Calculated properties

HSE06@PBE gives BaZrO2Cl2 (P4mm) (at 8 GPa) a theoretical band gap of 3.98 eV.

revPBE gives β-MnO2 (+2% [001] uniaxial strain) a density of states within about 0.2 eV of the Fermi level of 0.138 states/eV per atom and a largest spin moment on one atom of 2.513 μB. When unstrained MnO2 (P42/mnm) is measured, the ordered moment is 2.34 μB (for Mn).

PBE+U predicts that Fe1 Ge2 O8 Rb6 (P-1, No. 2) has an energy of formation of -1.95 eV per atom.

DFT (PBE) predicts that Ge1 Hg1 Ir4 Mn2 (R-3m, No. 166) (in the unit cell of Mn2Co4HgGe) has a net moment of 1.01 μB per atom.

MACE-MPA-0 (machine-learned potential) predicts that Co2 Ni1 Ru1 (P3m1, No. 156) has a lowest optical phonon at the zone centre (negative if imaginary) of 108.2 cm⁻¹.

DFT (PBE) predicts that an isolated sheet of S2 Se2 Ti1 Zr1 (uniaxial strain of +2% parallel to the shortest primitive vector) (remark: doubtful) has a density of states within about 0.2 eV of the Fermi level of 0.093 states/eV per atom.

DFT (PBE) gives rutile TiO2 (biaxially strained by +0.75% in the (001) plane) an energy relative to the unstrained cell of 0.961 meV/atom and a mean in-plane stress, positive in tension of 2.442 GPa.

DFT (PBEsol) gives Sr2RuSnO6 (C2/m) (+1.5% shear strain between [010] and [001]) a net moment of 0.20 μB per atom.

LDA (VWN) predicts that Ag1 Al1 Cu1 (I4mm, No. 107) has a density of states within about 0.2 eV of the Fermi level of 0.238 states/eV per atom and a mean Fermi velocity of 10.78 10⁵ m/s.

DFT (PBEsol) predicts that F2 In2 O5 Pb3 (I4/mmm, No. 139) has a theoretical smallest direct gap of 2.123 eV.

DFT (PBEsol) gives Ga1 S3 Y1 (R3c, No. 161) (at 0.5 gigapascals) an elastic constant C13 of 49.08 GPa, an elastic constant C33 of 64.11 GPa, an elastic constant C44 of 24.39 GPa, a Poisson's ratio (Hill average) of 0.343, a longitudinal speed of sound in a polycrystal of 5.151 km/s and a transverse speed of sound in a polycrystal of 2.515 km/s.

DFT (PBEsol) predicts that In2 N4 Sc1 Y1 (P2/m, No. 10) (-0.5% [100] uniaxial strain) has a lattice constant a of 5.562 Å, a lattice constant b of 3.333 Å, a lattice constant c of 5.759 Å, a density of 6.938 g/cm³, a mean distance to the nearest neighbour of 2.297 Å and a shortest distance from Y to its first shell of neighbours of 2.336 Å.

r²SCAN+rVV10 predicts that double perovskite ScBa2TaO6 (P4/mmm ordered phase, 100% dissimilar pairs) (remark: doubtful: it includes the strain energy of another functional's geometry) has an energy relative to the Pmm2 order of -64.19 meV/atom.

DFT (PBEsol) gives Al3 In1 N7 Sc3 (I4mm, No. 107) (shear strain of +4.5% between the [110] and [001] directions) (remark: doubtful: the gap is so narrow that the bands may be inverted) a mean electron mass of 0.25 electron masses.

CHGNet 0.3.0+D3(BJ) (machine-learned potential) gives cubic AlAs a volume of 22.5 Å³ per atom. In experiments on it, the volume is 22.67 Å³/atom (diffraction).

DFT (PBEsol) predicts that Li1 P1 Sr1 (P-62m, No. 189) has a theoretical smallest direct gap of 1.212 eV.

DFT (PBE) predicts that Fe1 In6 La2 Sn2 (P4/mmm, No. 123) has a lattice constant a of 4.768 Å and a lattice constant c of 12.44 Å.

SevenNet-l3i5 (machine-learned potential) predicts that O2 Ta1 (I41/amd, No. 141) has an energy of formation of -2.57 eV per atom.

PBE+D3(BJ) predicts that AlBN2 (Amm2) has a longest distance from B to its first shell of neighbours of 1.584 Å.

DFT (PBE) predicts that Ga1 O6 Sc3 (Cm, No. 8) has an energy of formation of -3.03 eV per atom.

GLLB-SC predicts that Nb1 O5 Ta1 (Pm, No. 6) (-2.25% [100] uniaxial strain) (remark: doubtful) has a hole mass (harmonic mean over directions) of 2.612 m_e.

DFT (PBEsol) predicts that La2 O4 Zn1 (I4/mmm, No. 139) has a lattice constant a of 3.891 Å, a lattice constant c of 12.55 Å, a density of 7.116 g/cm³, a mean distance to the nearest neighbour of 2.134 Å, a shortest distance from La to its first shell of neighbours of 2.275 Å and a longest distance from La to its first shell of neighbours of 2.275 Å.

DFT (LDA) predicts that SiGe (P63/mmc) (remark: doubtful) has a density of states within about 0.2 eV of the Fermi level of 0.359 states/eV per atom.

DFT (PBE) predicts that NiAs-type CrTe (P63/mmc) (+3.6% shear strain between [1-100] and [0001]) has a density of states within about 0.2 eV of the Fermi level of 0.561 states/eV per atom, a spin polarisation near the Fermi level of 42.41 %, a largest spin moment on one atom of 3.363 μB, an energy relative to the unstrained cell of 2.703 meV/atom and a shear stress of 1.020 GPa. As measured, unstrained CrTe (NiAs type, P63/mmc) has an ordered moment of 2.45 μB (for Cr).

DFT (r2SCAN) predicts that an isolated sheet of Bi2 Ge1 Se2 Te2 (remark: doubtful) has an ionization potential of 6.03 eV.

SCAN predicts that ZrBeSi (P63/mmc) (remark: without LO-TO splitting) has a top optical phonon of 674 cm⁻¹.

DFT (PBE) predicts that Co1 La1 O2 Se1 (Pmm2, No. 25) (in the unit cell of LaCoO2S) has a density of states within about 0.2 eV of the Fermi level of 0.572 states/eV per atom.

DFT (PBEsol) gives Pt5Co4Pd (P4/m) a volume of 13.5 Å³ per atom.

SevenNet-l3i5 (machine-learned potential) predicts that Na1 O8 Pd6 Sc1 (Pm-3, No. 200) (remark: without LO-TO splitting) has a top optical phonon of 491 cm⁻¹.

PBE+D3 predicts that As1 F6 Rb1 (R-3, No. 148) (ε = -2.4% along [0001], all other strain components zero) (remark: doubtful: this method may have relaxed the cell to another structure than the given one) has a hole mass (harmonic mean over directions) of 3.958 m_e, an energy relative to the unstrained cell of 1.301 meV/atom and a uniaxial stress, positive in tension of -0.993 GPa.

DFT (PBEsol) predicts that FeB-type YPt has a density of states within about 0.2 eV of the Fermi level of 0.570 states/eV per atom and a melting point of 1915 K. When it is measured, the melting point is 1595 °C.

rigid-ion Morse (force field) predicts that rutile GeO2 (P42/mnm, No. 136) (at 4 gigapascals) has a volume of 9.3 Å³ per atom. In experiments on GeO2 (P42/mnm) at ambient pressure, the volume is 9.26 Å³/atom (diffraction).